DFT results

Crystal & Space group & Case & Theory & Result & observed \\
\hline
trigonal GeY$_2$Sb$_2$Te$_7$ & #156 & -3% biaxial strain in the (0001) plane & rev-vdW-DF2 & lattice constant a 4.169 Å; lattice constant c 24.55 Å; density 6.232 g/cm³; mean distance to the nearest neighbour 2.981 Å; shortest distance from Y to its first shell of neighbours 2.980 Å; longest distance from Y to its first shell of neighbours 3.124 Å & - \\
Pd3Pb2S2 & R-3m & +2% uniaxial strain along [11-20] & PBEsol & lattice constant a 5.928 Å; lattice constant c 13.76 Å; density 9.354 g/cm³; mean distance to the nearest neighbour 2.496 Å; shortest distance from Pd to its first shell of neighbours 2.329 Å; longest distance from Pd to its first shell of neighbours 2.333 Å & unstrained Pd3Pb2S2 (laflammeite, monoclinic): density = 9.41 g/cm³ (natural mineral, calculated from X-ray cell) \\
tetragonal Bi$_2$Pd & - & - & PBE+D3(BJ) & lattice constant a 3.374 Å; lattice constant c 12.68 Å; density 12.07 g/cm³; mean distance to the nearest neighbour 2.967 Å; shortest distance from Bi to its first shell of neighbours 2.967 Å; longest distance from Bi to its first shell of neighbours 2.967 Å & a = 3.362, c = 12.983 Å (body-centred tetragonal beta phase), density = 11.87 g/cm³ (β, X-ray density) \\
Fe9PtPdNi & Amm2 & -3% biaxial strain in the (100) plane & PBEsol & lattice constant a 3.804 Å; lattice constant b 4.969 Å; lattice constant c 14.91 Å; density 10.16 g/cm³; mean distance to the nearest neighbour 2.425 Å; shortest distance from Fe to its first shell of neighbours 2.377 Å & - \\
VMn3O8 & Pmmm & +1% biaxial strain in the (010) plane & PBE & lattice constant a 2.890 Å; lattice constant b 6.291 Å; lattice constant c 6.417 Å; density 4.893 g/cm³; mean distance to the nearest neighbour 1.906 Å; shortest distance from O to its first shell of neighbours 1.897 Å & - \\
monoclinic ordered CdS$_{0.25}$Se$_{0.75}$ & #8 & +1% uniaxial strain along [010] & PBEsol & lattice constant a 15.65 Å; lattice constant b 4.294 Å; lattice constant c 7.324 Å; density 5.484 g/cm³; mean distance to the nearest neighbour 2.578 Å; shortest distance from Cd to its first shell of neighbours 2.536 Å & - \\
SrScCu10 & P6/mmm & - & PBE & lattice constant a 5.076 Å; lattice constant c 8.184 Å; density 6.985 g/cm³; mean distance to the nearest neighbour 2.569 Å; shortest distance from Cu to its first shell of neighbours 2.484 Å; longest distance from Cu to its first shell of neighbours 2.550 Å & - \\
monoclinic ordered Si$_{0.5}$Ge$_{0.375}$Sn$_{0.125}$ & #6 & - & PBEsol & lattice constant a 6.568 Å; lattice constant b 3.980 Å; lattice constant c 6.890 Å; density 4.139 g/cm³; mean distance to the nearest neighbour 2.398 Å; β of the conventional cell 90.08 ° & - \\
tetragonal NiAl$_7$ & #139 & - & PBEsol & lattice constant a 3.921 Å; lattice constant c 15.57 Å; density 3.434 g/cm³; mean distance to the nearest neighbour 2.696 Å; shortest distance from Ni to its first shell of neighbours 2.670 Å; longest distance from Ni to its first shell of neighbours 2.773 Å & - \\
trigonal WMo$_2$ & #164 & - & PBE & lattice constant a 4.486 Å; lattice constant c 2.744 Å; density 13.05 g/cm³; mean distance to the nearest neighbour 2.743 Å & - \\
CdSn5O6 & Cm & at 10 GPa & PBE+D3(BJ) & lattice constant a 9.918 Å; lattice constant b 5.265 Å; lattice constant c 6.803 Å; density 7.575 g/cm³; mean distance to the nearest neighbour 2.161 Å & - \\
orthorhombic ordered Zr$_{0.5}$Ti$_{0.5}$Si & #26 & - & PBEsol & lattice constant a 3.700 Å; lattice constant b 5.137 Å; lattice constant c 6.736 Å; density 5.065 g/cm³; mean distance to the nearest neighbour 2.528 Å & - \\